Computed values

| Crystal | Space group | System | Method | Remark | Result | measured |
|---|---|---|---|---|---|---|
| Zr₄NbPd₃ | P4/mmm, no. 123 | (110) facet, d_slab = 7.2 Å | r²SCAN+D3(BJ) | - | DOS within ~0.2 eV of E_F 1.275 states/eV per atom | - |
| purple plague (AuAl₂) | Fm3̄m, no. 225 | substitutional zinc impurity at the aluminum site, 1 out of 16 | r²SCAN | - | DOS within ~0.4 eV of E_F 0.294 states/eV per atom | - |
| Ti4TaMn | C2/m | (010) surface, 6.6 Å film | r²SCAN | - | DOS within ~0.2 eV of E_F 1.345 states/eV per atom | - |
| Ta₄NbFe | C2/m, no. 12 | - | GGA-PBEsol | - | compression modulus 215 GPa | - |
| Ga₃BP₄ | Amm2, no. 38 | neutral native phosphorus interstitial, 32-atom simulation cell | LDA | doubtful | total spin magnetic moment of the cell 0.454 μ_B; largest local spin magnetic moment μ_spin 0.150 μ_B | - |
| TiTaCoRuAl₄ | Pmm2, no. 25 | - | GGA-PBEsol | - | volume per atom 15.0 Å³ per atom | - |
| ZrMoO₄ | I4₁/amd, no. 141 | - | GGA-PBEsol | - | minimum optical phonon frequency ω_min at the Γ point (imaginary modes negative) -88.26 cm-1 | - |
| Au₂AgInSb | P3m1, no. 156 | - | LDA | - | DOS within ~0.2 eV of E_F 0.369 states/eV per atom | - |
| ScRu2Ge2 | I4/mmm | neutral Ge interstitial, 25-atom cell | HSE06 | - | DOS within ~0.4 eV of E_F 0.321 states/eV per atom | - |
| Ra₂Na₃AgSi₂S₈ | P2, no. 3 | - | r²SCAN | - | hole effective mass m_h* harmonically averaged over directions 1.279 m₀; optical transition energy (median) 7.067 eV; energy relative to the composition-weighted average of RaAg₂SiS₄ and RaNa₂SiS₄ in their I222 forms 1.125 meV/atom | - |
| MgCu2SiSe4 | Pmn21 | - | HSE06 | - | calculated maximum bandgap in the neighbourhood of the Fermi energy 2.114 eV; calculated energy of the lowest unoccupied state relative to the highest occupied state 2.114 eV | - |
| TiPdZn₂ | F4̄3m, no. 216 | - | GGA-PBEsol | - | DOS within ~0.2 eV of E_F 0.492 states/eV per atom; average band velocity magnitude at E_F 3.109 10⁵ m/s; Hill shear modulus 36.49 GPa; Young's modulus E in the Hill approximation 101.1 GPa; C11 156.9 GPa; C12 141.0 GPa | - |
| thortveitite-type Sc₂Si₂O₇ | - | - | M05 | - | calculated maximum bandgap in the neighbourhood of the Fermi energy 7.256 eV; calculated energy of the lowest unoccupied state relative to the highest occupied state 7.256 eV | - |
| Bi₂Se₃O₁₀ | C2/c, no. 15 | substitutional lead impurity at the bismuth site, 1 out of 4 | WC | - | total spin magnetic moment of the cell 0.999 μ_B; largest local spin magnetic moment μ_spin 0.184 μ_B | - |
| ZrTi2In5 | I4/mmm | (100) surface, 10.6 Å film | r²SCAN | - | specific surface energy 1.26 J m-2 | - |
| Pd₂NiGe₄ | C2/m, no. 12 | - | r²SCAN | - | volume per atom 16.4 Å³ per atom | - |
| Sr₂IrGa₂ | C2/m, no. 12 | (010) facet, d_slab = 6.5 Å | HISS | - | work function φ 3.30 eV | - |
| Y₃SnTe₂ | Immm, no. 71 | substitutional iodine impurity at the tellurium site, dopant: I, 25% | r²SCAN | - | unit-cell edge length a 4.419 Å; unit cell dimension b 6.179 Å; unit-cell parameter c 13.26 Å; average nearest-neighbor distance at the 6-coordinate dopant site 3.275 Å; volume change per atom 1.035 % | - |
| HgZn4S2Te3 | Cm | - | HSE06 | - | calculated maximum bandgap in the neighbourhood of the Fermi energy 1.257 eV; calculated energy of the lowest unoccupied state relative to the highest occupied state 1.257 eV | - |
| MnAlSi | P4/nmm, no. 129 | (001) facet, d_slab = 17.1 Å | HSE06 | - | calculated energy band gap 0.00 eV | - |
| ordered Cd₀.₂₅Zn₀.₇₅O | Pm, no. 6 | substitutional magnesium impurity at the zinc site (site 2 of 3), 1 out of 12 | r²SCAN | - | calculated maximum bandgap in the neighbourhood of the Fermi energy 0.896 eV; calculated energy of the lowest unoccupied state relative to the highest occupied state 0.896 eV | Cd0.25Zn0.75O (alloy, P63mc): band gap 2.46 eV (film, near-band-edge luminescence) |
| Mg₄Pt₂PdAg | R3̄m, no. 166 | - | EAM (force field) | without LO-TO splitting | highest optical phonon frequency at Γ 297 cm-1 | - |
| ordered Ga₀.₆Al₀.₄As₀.₄Sb₀.₆ | I4̄m2, no. 119 | (100) facet, d_slab = 6.3 Å | HSE06 | doubtful: the cells may differ in a second way, such as a distortion that only some of them made, so their differences needn't come from the stated change | calculated energy band gap 0.51 eV | - |
| Rb₂YScS₄ | P3̄m1, no. 164 | (112̄0) facet, d_slab = 5.9 Å | LDA | - | ionization energy 4.20 eV | - |